- orthorhombic ordered Cd0.25Hg0.75Te in Amm2: Stillinger-Weber (force field) cell volume per atom 36.4 Å^3/atom
- cubic NiSn2 in Fm-3m: DFT-LDA cell volume per atom 19.5 Å^3/atom
- tetragonal Sc4HfCu5 in P4/mmm: r2SCAN meta-GGA cell volume per atom 16.9 Å^3/atom
- Cd3ZnS3Te in Pm: PET-MAD-S 1.6 (machine-learned potential) cell volume per atom 26.0 Å^3/atom
- orthorhombic CaCuO2 in Cmmm: PET-MAD-S 1.6 (machine-learned potential) cell volume per atom 12.0 Å^3/atom
- orthorhombic Li2BeSi in Imm2: DFT (PBEsol) cell volume per atom 11.8 Å^3/atom
- monoclinic AsSb3P2 in Cm: r2SCAN+D3(BJ) cell volume per atom 26.7 Å^3/atom
- tetragonal HfTa3 in P4/mmm: HSE06 hybrid DFT cell volume per atom 19.0 Å^3/atom
- orthorhombic ordered CuInSe1.25S0.75 in Imm2: r2SCAN meta-GGA cell volume per atom 23.3 Å^3/atom
- tetragonal RbF2 in I4/mmm: DFT-LDA cell volume per atom 16.8 Å^3/atom
- tetragonal CsAgF3 in I4/mcm: r2SCAN meta-GGA cell volume per atom 17.5 Å^3/atom [experiment: volume 17.94 Å³/atom (diffraction)]
- Zr2Pt2Te2SSe5 in Pm: rev-vdW-DF2 cell volume per atom 24.0 Å^3/atom